Computed values

crystal  space group  case  method  remark  result  observed
Ba2SrP2O6  C2/m, monoclinic  -  PBEsol  -  D(E) averaged from about 0.4 eV below to about 0.4 eV above E_F 0.186 states/eV per atom  -
HfGa3  Fmmm  -  r2SCAN  -  D(E) averaged from about 0.4 eV below to about 0.4 eV above E_F 0.260 states/eV per atom  -
Mn8BC3  P422, tetragonal  -  PBEsol  -  D(E) averaged from about 0.4 eV below to about 0.4 eV above E_F 1.106 states/eV per atom; G_H 108.2 GPa; Hill-averaged Young's modulus 295.0 GPa; highest phonon frequency at q = 0 for the cell used in the calculation 611.3 cm^-1; ν (Hill average) 0.363; isotropic aggregate V_P 7.875 km s⁻¹  -
Nb4ZrS9Te  P3m1, trigonal  -  r2SCAN+D3(BJ)  -  D(E) averaged from about 0.4 eV below to about 0.4 eV above E_F 0.499 states/eV per atom  -
Y3LuGa2B2  Cm, monoclinic  -  PBEsol+SOC  -  D(E) averaged from about 0.4 eV below to about 0.4 eV above E_F 0.732 states/eV per atom  -
MgHg5SSe5  Cm, monoclinic  -  WC  -  D(E) averaged from about 0.4 eV below to about 0.4 eV above E_F 0.101 states/eV per atom  -
CrNi4  I4/m, tetragonal  -  PBEsol  -  D(E) averaged from about 0.4 eV below to about 0.4 eV above E_F 1.344 states/eV per atom; highest phonon frequency at q = 0 for the cell used in the calculation 294.5 cm^-1  -
SrZn2Al2  Fmmm, orthorhombic  -  PBEsol  -  D(E) averaged from about 0.4 eV below to about 0.4 eV above E_F 0.387 states/eV per atom  -
Ca8SnGeP2  I4/mmm  -  HSE06  -  D(E) averaged from about 0.4 eV below to about 0.4 eV above E_F 0.332 states/eV per atom  -
WHf3Te8  P-6m2, hexagonal  -  optB88-vdW  -  D(E) averaged from about 0.4 eV below to about 0.4 eV above E_F 0.314 states/eV per atom  -
Sc4Nb4Sn3Ge  I4mm, tetragonal  -  vdW-DF3-opt1  -  D(E) averaged from about 0.4 eV below to about 0.4 eV above E_F 0.800 states/eV per atom  -
HfZrCo2Zn  C2  -  LAK  -  D(E) averaged from about 0.4 eV below to about 0.4 eV above E_F 0.800 states/eV per atom  -
Hf4ZrTiN4  P2/m, monoclinic  -  HSE06  -  D(E) averaged from about 0.4 eV below to about 0.4 eV above E_F 0.291 states/eV per atom; highest phonon frequency at q = 0 for the cell used in the calculation 563.8 cm^-1; enthalpy of mixing ΔH_mix from the R-3m end members Hf2ZrN2 and Hf2TiN2 12.41 meV per atom  -
FePtNi10  C2/m, monoclinic  uniaxial [010] strain of -2.4%  HISS  -  D(E) averaged from about 0.4 eV below to about 0.4 eV above E_F 0.184 states/eV per atom; spin polarisation near the Fermi level 5.16 %; largest atomic spin magnetic moment 3.491 Bohr magnetons; E_strain 2.616 meV per atom; uniaxial stress (+ tensile, − compressive) -3.131 GPa  -
Hf4Ti4BiAsSb2  Amm2  -  PBEsol  -  D(E) averaged from about 0.4 eV below to about 0.4 eV above E_F 0.663 states/eV per atom; G_H 44.35 GPa; Hill-averaged Young's modulus 119.6 GPa; highest phonon frequency at q = 0 for the cell used in the calculation 318.5 cm^-1; ν (Hill average) 0.348; isotropic aggregate V_P 4.300 km s⁻¹  -
TiTe2  Fdd2  -  LDA  -  D(E) averaged from about 0.4 eV below to about 0.4 eV above E_F 0.552 states/eV per atom  -
Pt3RhCu2Al6  I4mm, tetragonal  (001) plane strained biaxially by -1%  r2SCAN+D3(BJ)  -  D(E) averaged from about 0.4 eV below to about 0.4 eV above E_F 0.325 states/eV per atom; E_strain 1.566 meV per atom; average in-plane normal stress (+ tensile, − compressive) -1.803 GPa  -
Ba2Mg3CdGe4  C222, orthorhombic  -  r2SCAN  -  D(E) averaged from about 0.4 eV below to about 0.4 eV above E_F 0.279 states/eV per atom; G_H 37.65 GPa; Hill-averaged Young's modulus 90.03 GPa; highest phonon frequency at q = 0 for the cell used in the calculation 272.9 cm^-1; enthalpy of mixing ΔH_mix from the I4/mmm end members BaMg2Ge2 and BaCd2Ge2 -7.598 meV per atom; ν (Hill average) 0.195  -
ScZrRu2  I4/mmm, tetragonal  -  vdW-DF2  -  D(E) averaged from about 0.4 eV below to about 0.4 eV above E_F 0.554 states/eV per atom  -
VAu4  C2/m, monoclinic  -  optB88-vdW  -  D(E) averaged from about 0.4 eV below to about 0.4 eV above E_F 0.737 states/eV per atom; largest atomic spin magnetic moment 1.972 Bohr magnetons  VAu4 (I4/m): ordered moment = 1 μB (for V, pulsed-field magnetization)
Fe9Zn2Cd  Cmmm, orthorhombic  -  PBEsol  doubtful  D(E) averaged from about 0.4 eV below to about 0.4 eV above E_F 1.015 states/eV per atom; spin polarisation near the Fermi level -0.07 %; G_H 98.34 GPa; Hill-averaged Young's modulus 250.1 GPa; highest phonon frequency at q = 0 for the cell used in the calculation 279.5 cm^-1; largest atomic spin magnetic moment 1.825 Bohr magnetons  -
HfS  P63/mmc, hexagonal  -  HSE06  -  D(E) averaged from about 0.4 eV below to about 0.4 eV above E_F 0.234 states/eV per atom; highest phonon frequency at q = 0 for the cell used in the calculation 348.6 cm^-1  -
TiAl5  R-3c  -  PBEsol  -  D(E) averaged from about 0.4 eV below to about 0.4 eV above E_F 0.612 states/eV per atom  -
LiSe3S5  P1, triclinic  -  r2SCAN+D3(BJ)  doubtful: this method may have relaxed the cell to another structure than the given one  D(E) averaged from about 0.4 eV below to about 0.4 eV above E_F 0.173 states/eV per atom  -